DFT results

We ran r2SCAN+rVV10 on Ba2SrAl2P4 (C2/m) and found that its volume is 26 Å³/atom.
When SrIrZnGa2 (P4/mmm, No. 123) is calculated with DFT-r2SCAN, the quadrupole coupling size (Zn) is 47.8 MHz, the highest NQR line (Zn) is 14.4 MHz, the field gradient Vzz (Ga) is -22.4 ×10²¹ V/m², the field gradient's asymmetry (Ga) is 0.13, the quadrupole coupling size (Ga) is 92.4 MHz and the highest NQR line (Ga) is 46.3 MHz.
We ran DFT-r2SCAN on ScMoGe (P4/nmm, No. 129) and found that its mean Bader basin volume (Sc) is 12.0 Å³, its mean Bader basin volume (Mo) is 17.0 Å³ and its mean Bader basin volume (Ge) is 24.0 Å³.
When C24H20AsI (I-4) is measured, the volume is 11.09 Å³/atom (294 K, diffraction). When C24H20AsI (I-4) is calculated with r2SCAN+rVV10, the volume is 10 Å³/atom.
We ran DFT-r2SCAN on K2TiSnO4 (Pmmn, No. 59) and found that its formation energy is -2.3 eV/atom.
When Rb2UI4Br2 (C2/m, No. 12) is calculated with r2SCAN+U, the distance to the next valence band of its spin is 0.04 eV.
We ran r2SCAN+rVV10 on C15H10N2OS (P-1, No. 2) and found that its formation energy is 0.0 eV/atom.
We ran DFT-r2SCAN on HfMoAs (P-62m) (remark: metallic, and in good metals electrons carry most of the heat) and found that its electronic thermal conductivity by Wiedemann Franz at 300 K is 11 W/(m K), its bulk over shear modulus is 1.84, its longitudinal sound speed is 5.42 km/s, its transverse sound speed is 3.04 km/s, its mean sound speed is 3.38 km/s, its Debye temperature is 394 K and its minimum lattice thermal conductivity is 0.98 W/(m K).
We ran DFT-r2SCAN on EuZnPH (P63mc) and found that its magnetisation is 1.17 T and its spin polarisation at Fermi level is 85 %.
We ran DFT-r2SCAN on NiPt2 (I4_1/amd, No. 141) and found that its magnetisation is 0.45 T and its spin polarisation at Fermi level is -50 %.
We ran DFT-r2SCAN on Rb2AgPbF6 (Fm-3m) and found that its nearest neighbours (Ag–F) is 2.27 Å, its nearest neighbours (Pb–F) is 2.29 Å and its nearest neighbours (Rb–F) is 3.22 Å.
We ran DFT-r2SCAN on Sc2CrRh9 (P4/mmm, No. 123) and found that its resistivity times mean free path along worst axis is 17.0 ×10⁻¹⁶ Ω m².
When La2Pd5Zn4 (Fmmm, No. 69) is calculated with DFT-r2SCAN, the elastic constant (C44) is 24.8 GPa, the elastic constant (C55) is 37.1 GPa and the elastic constant (C66) is 34.1 GPa.
We ran r2SCAN+rVV10 on C13H13NO2S (P2_1, No. 4) and found that its nearest neighbours (H–O) is 1.01 Å, its nearest neighbours (C–H) is 1.08 Å, its nearest neighbours (C–N) is 1.28 Å, its nearest neighbours (C–O) is 1.34 Å, its nearest neighbours (C–C) is 1.37 Å and its nearest neighbours (C–S) is 1.71 Å.
We ran r2SCAN shifted to the HSE06 gap on Zr3Ni4Bi4 (I-42m, No. 121) and found that its calculated onset above band gap is 0.70 eV, its onset of direct absorption at 10 per μm is 1.57 eV, its direct absorption at 589 nm is 62 per μm and its efficiency of an ideal solar cell 0.5 μm thick by direct absorption is 11.6 %.
We ran DFT-HSE06 on tricobalt tellurate (R3, No. 146) and found that its calculated least direct gap is 2.73 eV and its calculated band gap with spin-orbit coupling is 2.71 eV.